Calculated properties

Formula	Space group	System	Method	Calculated energy band gap [eV]	measured
hexagonal YMg6Ca2	P6/mmm, #191	(10-10) face, 7.9 Å slab	HSEsol	0.00	-
ScAl5N6	P31m	(10-10) surface, 14.3 Å film	HSE06	4.29	-
cotunnite-type CaF2	-	-	N12	8.24	CaF2 (Fm-3m): band gap = 11.8 eV
tetragonal AgCa2	I4/mmm, #139	(100) face, 7.3 Å slab	HSE06	0.00	-
tetragonal SnNi2Hf2	P4_2/mnm, #136	(100) face, 7.0 Å slab	r2SCAN	0.00	-
monoclinic Ni2Ba6S3O5	C2, #5	-	PBEsol+U	1.36	-
orthorhombic CdTe	Pbca, #61	-	PBEsol	0.80	CdTe (phase not stated): band gap = 1.44 eV (298 K, one of two phases listed, phase not identified)
rhombohedral LaOF	R-3m, #166	-	HSE06	5.93	-
hexagonal Ru3V	P6_3/mmc, #194	(0001) face, 8.4 Å slab	mBEEF	0.00	-
NiCoIr2	-	thin (100)-oriented layer, about 7 Å thick, with ruthenium in place of the outermost cobalt	HSE06	0.00	-
PdN2O6	P21/c	sheet, 2 layers	HISS	4.77	-
orthorhombic IrF4	Fdd2, #43	(100) face, 14.0 Å slab	HSE06	0.76	-